When GaBNAs (space group Cmm2, #35) is calculated with r2SCAN+D3(BJ), the formation energy from the elements is -0.10 eV/atom.
We ran DFT (r2SCAN) on PbSnMg2Se4 (space group R3m) and found that its theoretical E<sub>g</sub>^dir is 0.869 eV.
When TiIrGe (space group P-6m2, #187) is calculated with DFT-PBEsol, the bulk modulus is 212 GPa.
When 2H-silver aluminate is calculated with SOGGA11, the electron effective mass is 0.51 m_0.
We ran HSE06+D3(BJ) on HgBrI (space group Cmc2<sub>1</sub>, #36) (at 4 GPa) and found that its theoretical E<sub>g</sub>^dir is 2.007 eV. In the lab, HgBrI (alloy, Cmc21) at ambient pressure shows a band gap of 2.7 eV (approximate absorption edge from UV-vis diffuse reflectance).
When ZrAuCuIn (space group F-43m) is calculated with DFT (r2SCAN) (remark: doubtful), the ⟨v<sub>F</sub>⟩ is 6.523 10⁵ m/s.
When CoAg<sub>2</sub>Al<sub>2</sub> (space group R3m, #160) (ferromagnetic (0001) planes stacked antiferromagnetically) is calculated with DFT (r2SCAN) (remark: doubtful: it includes the strain energy of another functional's geometry), the energy relative to the ferromagnetically initialized state is -1.68 meV per Co atom.
We ran vdW-DF-cx on delafossite PdCoO<sub>2</sub> (space group R-3m, #166) ([1-100], [0001] shear strain component = +2.4%) and found that its electronic DOS in a window of about ±0.2 eV centered on the Fermi energy is 0.214 states/eV per atom and its ⟨v<sub>F</sub>⟩ is 4.094 10⁵ m/s.